{"formula": "monoclinic CuCrO2 (cuprous chromite)", "sg": "C2/m", "case": "-1% (001) biaxial strain", "xc": "PW91", "max. atomic spin moment m_s [Bohr magnetons]": 2.658, "measured": "CuCrO2 (R-3m): ordered moment = 2.8 μB (for Cr, give or take 0.2, the largest moment of an elliptical helix, at 5 K, by neutron diffraction, on a single crystal)"}
{"formula": "tetragonal Sr2HfTiO6", "sg": "I4/m", "case": "+3% (001) biaxial strain, out-of-plane dimension fixed", "xc": "MACE-MPA-0 (machine-learned potential)", "strain-induced change in total energy [meV per atom]": 24.82, "mean biaxial stress (tension positive) [GPa]": 9.472}
{"formula": "tetragonal CoIrAl2", "sg": "P4/mmm", "xc": "PBEsol", "calculated band gap E_g [eV]": 0.00}
{"formula": "hexagonal TiMoS4", "sg": "P-6m2", "xc": "PBE+D3(BJ)", "bulk modulus B [GPa]": 55}
{"formula": "hexagonal LaPrZn6Si4", "sg": "P6/mmm", "case": "-2.4% (0001) biaxial strain", "xc": "r2SCAN", "total magnetic moment per atom [μB/atom]": 0.22}
{"formula": "PbCl2-type calcium fluoride", "xc": "PBE", "m_h* (harmonic average over directions) [m0]": 2.345}
{"formula": "orthorhombic Al4P2AsSb", "sg": "Pmm2", "case": "uniaxially strained by +1.5% along [100]", "xc": "PBE", "a [angstrom]": 4.116, "lattice parameter b [angstrom]": 8.120, "unit-cell edge length c [angstrom]": 5.693, "mass per unit volume [g/cm^3]": 3.199, "avg. NN distance r_NN [angstrom]": 2.458, "shortest Al nearest-neighbour distance [angstrom]": 2.425}
{"formula": "W2S3Se", "case": "sheet, +4% uniaxial strain along a shortest lattice vector", "xc": "GFN1-xTB (tight binding)", "strain-induced change in total energy [meV per atom]": 14.81, "uniaxial stress (tension positive) [N/m]": 3.745}
{"formula": "trigonal ScCu2InO4", "sg": "P-3m1", "case": "-1% (0001) biaxial strain", "xc": "PBEsol", "remark": "without LO-TO splitting", "top zone-centre optical mode [cm^-1]": 731}
{"formula": "tetragonal MgCo3Cr8O16", "sg": "P-4m2", "xc": "PBE+U", "total magnetic moment per atom [μB/atom]": 0.54}
{"formula": "MnCoPd3Ni3", "sg": "P4mm", "case": "+2% uniaxial strain along [001], other dimensions held", "xc": "PBE", "avg. NN distance r_NN [angstrom]": 2.588, "shortest Ni nearest-neighbour distance [angstrom]": 2.553, "longest Ni–X distance (X = first-shell neighbor) [angstrom]": 2.710}
{"formula": "SrAlSnH", "sg": "P3m1", "xc": "HSE06@PBE", "calculated band gap E_g [eV]": 1.06}